Simulation summary

Formula  Symmetry  System  measured  Functional  Atomic volume [Å³/atom]
rock-salt BaS  Fm-3m, cubic  (111) plane strained biaxially by +1.6%  unstrained BaS (Fm-3m): volume = 32.58 Å³/atom (diffraction)  mBEEF  34.1